crystal; symmetry; system; method; remark; result; measured
RbK4CuSb2; R-3m; -; r2SCAN+D4; -; formation energy -0.5 eV per atom; -
Sr₃Au₄Al₂; C2/m, #12; (010) surface plane, 9.1 Å thin film; HSE06; -; density of states within about 0.2 eV of the Fermi level 0.395 states/eV per atom; -
RbICl; Cmcm, #63; -; HSE06; -; "density 2.841 g/cm³; mean distance to the nearest neighbour 3.020 Å; lattice constant a 7.055 Å; lattice constant b 23.68 Å; lattice constant c 6.935 Å; mean distance from Cl to its nearest neighbour 2.586 Å"; -
YAgS₂; P3m1, #156; -; LDA; doubtful: it includes the strain energy of another functional's geometry; formation energy -1.4 eV per atom; -
Fe3Ni7; C2/m; -; EAM (force field); -; "shear modulus (Hill average) 147.9 GPa; Young's modulus (Hill average) 377.5 GPa; Poisson's ratio (Hill average) 0.276; longitudinal speed of sound in a polycrystal 7.196 km/s; transverse speed of sound in a polycrystal 4.005 km/s; elastic Debye temperature 608.1 K"; -
Mg3Pd4Al2; P-3m1; (11-20) surface, 8.7 Å film; r2SCAN; -; surface energy 1.2 J/m²; -
Zn₂Ti₃O₈; C2/m, #12; Cd atom occupying a Zn lattice site (CdZn), 1 of 4 replaced; DD-RSH-CAM; -; "calculated widest gap near the Fermi level 5.448 eV; calculated gap between filled and empty levels 5.448 eV"; -
KNbO₃; R3̄, #148; -; SevenNet-0 (machine-learned potential); -; formation energy -2.5 eV per atom; KNbO3 (orthorhombic perovskite, Amm2): formation enthalpy -1336 kJ/mol (powder, 298 K, oxide melt solution calorimetry with thermochemical cycle)
La2Ni3AlGe4; C222; -; v2-sregTM; -; density of states within about 0.4 eV of the Fermi level 0.428 states/eV per atom; -
HfTi2Zn3; P4/mmm; (101) surface, 12.0 Å film; HSE12; -; calculated band gap 0.0 eV; -
Cu₂CdSnS₃Se; Cm, #8; Bi atom occupying a Sn lattice site (BiSn), 1 of 4 replaced; HSE12s; doubtful: a hybrid seldom loses a moment, so this one has probably kept a false state from its start; "calculated widest gap near the Fermi level 0.894 eV; calculated gap between filled and empty levels 0.000 eV; net spin moment of the cell 0.000 μB; largest spin moment on one atom 0.000 μB"; -
TiPt4; Imma; -; PET-OMat-S (machine-learned potential); -; formation energy -0.7 eV per atom; -